First-principles data

NbPdB (Cmcm) | r2SCAN+rVV10 | bulk modulus 249 GPa
Gd6Zn23(311) (Fm-3m) | r2SCAN | surface energy 1.3 J/m²
NaInTe2 (I4/mcm) | HSE06 | calculated least direct gap 1.53 eV | calculated band gap with spin-orbit coupling 1.23 eV
Y2Pt7Ga12 (P-6) | r2SCAN | bulk modulus 135 GPa
Nb5B6(131) (Cmmm) | r2SCAN | adsorption energy of whole H2 in r2SCAN -0.44 eV
rhombohedral Bi2Te3 (R-3m) | HSE06 | calculated least direct gap 0.86 eV | calculated band gap with spin-orbit coupling 0.08 eV; vs measured: smallest direct gap = 0.18 eV, band gap = 0.15 eV (tellurobismuthite)
NaCu2Ga3 (Cmcm) | r2SCAN | formation energy -0.2 eV per atom
CaZn2F6(110) (Pbcn) | r2SCAN | surface energy 0.7 J/m²
Al4Sb3N (P-43m) | r2SCAN | formation energy -0.2 eV per atom
dehydroxylated pyrophyllite (Al2Si4O11), interstitial Ru | r2SCAN+rVV10, against HSE06's band edges | defect's deepest level, from the nearer band edge 2.11 eV | defect's donor level, below the conduction-band bottom 2.11 eV | defect's acceptor level, above the valence-band top 4.01 eV
indium(II) sulfide (Pnnm) | r2SCAN | volume 25 Å³ per atom; vs measured: volume = 23.29 Å³/atom (diffraction)
Ca16OsSi7O32 (Cm) | r2SCAN | formation energy -3.2 eV per atom